Formula	Symmetry	Case	Functional	Remark	Result	measured
PbGe7	I-42m	-	BEEF-vdW	-	calculated energy band gap 0.00 eV	-
In2Ag2SeTe3	C2	-	optPBE-vdW	-	ΔHf -0.29 eV per atom	-
LuO	P6_3/mmc	at the lattice parameters of ScO	MS-B86bl	-	D(E) averaged from about 0.2 eV below to about 0.2 eV above EF 0.269 states/eV per atom	-
Ga2In3P3As2	Imm2	-	MACE-MPA-0 (machine-learned potential)	-	lowest optical phonon frequency at Γ (imaginary shown as negative) 52.73 1/cm	-
PtNiNb	C2/c	(001) in-plane biaxial strain of +1.5%	PET-MAD-S 1.6 (machine-learned potential)	without LO-TO splitting	highest optical phonon frequency at Γ 284 1/cm	-
CuInLa2Si2	P-6m2	at the lattice parameters of La2AgCuSi2	LDA	-	D(E) averaged from about 0.2 eV below to about 0.2 eV above EF 0.711 states/eV per atom	-
Sc2SiGeSe6	R3	-	MACE-MPA-0+D3(BJ) (machine-learned potential)	-	lowest optical phonon frequency at Γ (imaginary shown as negative) 69.15 1/cm	-
ScCaCsF6	P-6	-	PET-MAD-S 1.6 (machine-learned potential)	-	G_VRH 30.74 GPa; VRH Young's modulus 81.70 GPa; elastic stiffness coefficient c11 95.35 GPa; elastic stiffness coefficient c12 57.04 GPa; elastic stiffness coefficient c13 66.11 GPa; elastic stiffness coefficient c33 184.4 GPa	-
CaBaH2N2	I4_1md	-	PET-OMAD-S (machine-learned potential)	-	V/N 14.4 Å3/atom	-
Al2ZrGe	I4/mmm	-	PET-OMAD-S (machine-learned potential)	-	elastic stiffness coefficient c44 59.56 GPa; VRH Poisson's ratio 0.234; longitudinal sound speed in the polycrystalline material 6.077 km/s; isotropic aggregate VS 3.580 km/s; Debye temperature from elastic wave velocities 458.8 K	-
AlGaB2P4	Amm2	at the lattice parameters of GaAlB2As4	HSE06	-	calculated energy band gap 1.77 eV	-
A15 PtTi3	-	-	rVV10	-	V/N 16.3 Å3/atom	volume = 15.91 Å³/atom (diffraction)
Al2CaSe3S	Ccc2	-	HISS	doubtful: it includes the strain energy of another functional's geometry	mixing energy relative to CaAl2Se4 and CaAl2S4 in the Cccm structure 8.085 meV atom⁻¹	-
Mg2Cd3S3Se2	R3m	-	HSE06	-	calculated energy band gap 2.56 eV	-
MgLaZnIn	F-43m	-	MS-PBEl	-	ΔHf -0.38 eV per atom	-
AlCuNiZr	P-3m1	-	PBEsol	without LO-TO splitting	highest optical phonon frequency at Γ 343 1/cm	-
SnHfS4	P-3m1	(0001) in-plane biaxial strain of +1%	rev-vdW-DF2	-	calculated energy band gap 0.86 eV	-
Al4N3As	Pmm2	-	HSE06	-	V/N 12.6 Å3/atom	-
Fe4SbAs	Imma	-	PET-OMat-S (machine-learned potential)	-	ΔHf 0.04 eV per atom	-
zinc blende CdSe	-	(110) in-plane biaxial strain of -3%	r²SCAN-L	-	V/N 28.5 Å3/atom	unstrained CdSe (P63mc): volume = 28.05 Å³/atom (diffraction)
IrLiS2	P-3m1	-	PET-OMAD-S (machine-learned potential)	-	G_VRH 35.14 GPa; VRH Young's modulus 90.83 GPa; elastic stiffness coefficient c11 182.8 GPa; elastic stiffness coefficient c12 60.98 GPa; elastic stiffness coefficient c13 36.61 GPa; elastic stiffness coefficient c33 82.07 GPa	-
BaCaNb2B8	Immm	-	AM05	-	V/N 11.1 Å3/atom	-
Ga4InAs2Sb3	R3m	-1.5% strain applied along the [0001] axis	r2SCAN	-	unit cell dimension a 4.285 Å; unit cell dimension c 51.51 Å; density 5.528 g/cm3; mean NN distance 2.552 Å; minimum distance from In to its nearest neighbors 2.625 Å; longest In bond length in the first coordination shell 2.810 Å	-
GaInCu2	P4/mmm	-	optPBE-vdW	-	lowest optical phonon frequency at Γ (imaginary shown as negative) 62.49 1/cm	-